First-principles data

Ca₄V₃O₁₀ (space group I4/mmm)
functional: GGA-PBEsol
remark: doubtful
mean atomic volume: 11.1 Å³ per atom

Nb₂MoRu₄Ag (space group P4/mmm), -3% biaxial strain in the (001) plane
functional: GGA-PBEsol
mean atomic volume: 14.9 Å³ per atom

Ag2HgSnSSe3 (space group Cm)
functional: optB88-vdW
mean atomic volume: 28.6 Å³ per atom

Sb₂Si₃S₉ (space group P6₃/m), +1% biaxial strain in the (0001) plane
functional: r²SCAN+D3(BJ)
mean atomic volume: 25.8 Å³ per atom

ordered HfS₁.₂Te₀.₈ (space group P3m1)
functional: r²SCAN+D3(BJ)
mean atomic volume: 25.5 Å³ per atom

K2BaIrO5 (space group Immm), at 4 GPa
functional: GGA-PBEsol
mean atomic volume: 14.9 Å³ per atom

ordered PbS₀.₇₅Te₀.₂₅ (space group C2/m), +1.5% uniaxial strain along [100]
functional: GGA-PBEsol
mean atomic volume: 27.6 Å³ per atom

Cd₃SbCl₃ (space group Pm)
functional: r²SCAN+D4
mean atomic volume: 32.5 Å³ per atom

Mg₃Al₂O₆ (space group R3m)
functional: r2SCAN meta-GGA
mean atomic volume: 10.4 Å³ per atom

α-Ga2O3 (space group R-3c), +2.4% biaxial strain in the (10-10) plane
functional: GFN1-xTB (tight binding)
mean atomic volume: 10.7 Å³ per atom
expt.: unstrained Ga2O3 (C2/m): volume = 10.44 Å³/atom (273 K, diffraction)

ordered PbS₀.₂Te₀.₄Se₀.₄ (space group Imm2), +1.5% uniaxial strain along [010]
functional: HSE06 hybrid DFT
mean atomic volume: 31.3 Å³ per atom

ZrMnGe (space group I4/mmm)
functional: SevenNet-l3i5 (machine-learned potential)
mean atomic volume: 16.6 Å³ per atom